{"formula": "Ca4FeNi2C5", "sg": "C2/m", "xc": "DFT-r2SCAN", "remark": "not the ground state", "DOS near E_F (about ±0.4 eV) [states/eV per atom]": 0.282, "spin polarization near the Fermi level [%]": -36.83, "maximum spin magnetic moment on a single atom [μB]": 2.320}
{"formula": "PbAl2ZrO6", "sg": "R32", "xc": "DFT-r2SCAN", "calculated smallest valence-to-conduction band gap at the same k-point [eV]": 3.077}
{"formula": "Na3AuS2", "sg": "R32", "xc": "DFT-HSE06", "calculated energy band gap [eV]": 2.8}
{"formula": "C12H9NOS2", "sg": "P2_1/c", "xc": "HSE06+D3(BJ)", "remark": "doubtful: the cell isn't fully relaxed", "cell volume per atom [Å3/atom]": 11, "measured": "volume = 11.04 Å³/atom (100 K, diffraction)"}
{"formula": "InSiGe2C3N", "sg": "Pm", "xc": "r2SCAN+D3(BJ)-ATM", "ε_s": 11}
{"formula": "RuO4 (ruthenium(VIII) oxide)", "sg": "C2/c", "xc": "CAM-B3LYP", "calculated energy band gap [eV]": 6.9}
{"formula": "Ni2CuAuSe8", "sg": "C2/m", "xc": "DFT-PBEsol", "DOS near E_F (about ±0.4 eV) [states/eV per atom]": 0.478}
{"formula": "UCoSb2", "sg": "P4/nmm", "xc": "DFT-PBEsol", "remark": "not the ground state", "frequency of the lowest Γ-point optical mode (negative values denote imaginary frequencies) [1/cm]": 36.95}
{"formula": "ScPt2Hg", "sg": "P4/mmm", "xc": "WC", "formation energy [eV atom⁻¹]": -0.8}
{"formula": "Ti2Ta5", "sg": "R-3m", "xc": "PET-MAD-S 1.6 (machine-learned potential)", "cell volume per atom [Å3/atom]": 18}
{"formula": "BeZn4Se5", "sg": "I-4", "xc": "DFT-HSE06", "electron effective mass [m0]": 0.15}
{"formula": "CsAgCdTe2", "sg": "I-4m2", "xc": "DFT-PBEsol", "C13 [GPa]": 14.90, "C33 [GPa]": 32.00, "C44 [GPa]": 0.94, "median ħω of optical transitions [eV]": 4.130, "polycrystalline Poisson's ratio ν (Hill average)": 0.399}
{"formula": "B4Al3NAs6", "sg": "R3m", "xc": "DFT-PBEsol", "formation energy [eV atom⁻¹]": 0.2}
{"formula": "C4H8I4Sn", "sg": "P-421c", "case": "at 1.5 GPa", "xc": "CHGNet 0.3.0+D3(BJ) (machine-learned potential)", "remark": "without LO-TO splitting", "highest Γ-point phonon frequency [1/cm]": 3046}
{"formula": "TaPCl", "sg": "Cm", "case": "+2% biaxial strain in the (001) plane", "xc": "rev-vdW-DF2", "cell volume per atom [Å3/atom]": 19}
{"formula": "ZrTaCoSi2", "sg": "I-4m2", "xc": "MS0", "remark": "doubtful: it includes the strain energy of another functional's geometry", "formation energy [eV atom⁻¹]": -0.4}
{"formula": "ZrMoN2", "sg": "P4/mmm", "xc": "MACE-MPA-0 (machine-learned potential)", "formation energy [eV atom⁻¹]": -1.0}
{"formula": "Co2Pt2Cu3", "sg": "R3m", "xc": "DFT-PBEsol", "DOS near E_F (about ±0.2 eV) [states/eV per atom]": 0.857, "spin polarization near the Fermi level [%]": -59.71, "maximum spin magnetic moment on a single atom [μB]": 1.717}
{"formula": "C6H14O5", "sg": "C2", "case": "at 3 GPa", "xc": "r2SCAN+D3(BJ)", "cell volume per atom [Å3/atom]": 7}
{"formula": "Rh5Ni2", "sg": "I4/mmm", "case": "at 4 GPa", "xc": "DFT-PBEsol", "calculated energy band gap [eV]": 0.0}
{"formula": "In5GaN5As", "sg": "P3m1", "xc": "DFT-r2SCAN", "crystal density [g/cm³]": 6.561, "⟨d_NN⟩ [Å]": 2.149, "cell parameter a [Å]": 3.564, "c lattice constant [Å]": 18.15, "mean bond length between the N site and its 4 nearest neighbours [Å]": 2.154}
{"formula": "TaNb2WTe8", "sg": "P-6m2", "xc": "DFT-HSE06", "remark": "doubtful: it includes the strain energy of another functional's geometry", "formation energy [eV atom⁻¹]": -0.4}
{"formula": "Ti3GaC", "sg": "Pm-3m", "xc": "PET-OMat-S (machine-learned potential)", "cell volume per atom [Å3/atom]": 14}
{"formula": "HfRuRhIn", "sg": "P-43m", "xc": "r2SCAN-L", "remark": "doubtful: it includes the strain energy of another functional's geometry", "energy per atom referenced to the F-43m atomic arrangement [meV/atom]": -8.256}
{"formula": "Ca2RuCoSn4", "sg": "Amm2", "case": "+0.5% biaxial strain in the (001) plane", "xc": "HISS+SOC", "DOS near E_F (about ±0.2 eV) [states/eV per atom]": 0.440}
{"formula": "CuHgAlSe3", "sg": "Cm", "xc": "SevenNet-l3i5 (machine-learned potential)", "frequency of the lowest Γ-point optical mode (negative values denote imaginary frequencies) [1/cm]": 34.60}
{"formula": "KHSe", "sg": "P2_1/m", "xc": "BEEF-vdW", "remark": "doubtful: it relaxed to a cell whose proportions differ from the given one's by over 8%", "cell volume per atom [Å3/atom]": 28}
{"formula": "KIrSe2", "sg": "R-3m", "xc": "DFT-HSE06", "bulk modulus K [GPa]": 63}
{"formula": "Ba3BiO", "sg": "Pm-3m", "case": "+2% biaxial strain in the (111) plane", "xc": "WC", "cell volume per atom [Å3/atom]": 32}
{"formula": "wurtzite-derived Mg2PN3", "xc": "DFT-PBEsol", "directional harmonic mean hole mass ⟨1/m_h*⟩⁻¹ [m0]": 1.155}
{"formula": "MnNb2S4Se2", "sg": "P3m1", "case": "spins alternating (0001) planes", "xc": "r2SCAN+rVV10", "remark": "doubtful: it includes the strain energy of another functional's geometry", "ΔE vs. FM start [meV per Mn atom]": -73.43}
{"formula": "ordered Ga0.5Al0.5P0.75Sb0.25", "sg": "R3m", "xc": "MS2", "cell volume per atom [Å3/atom]": 22}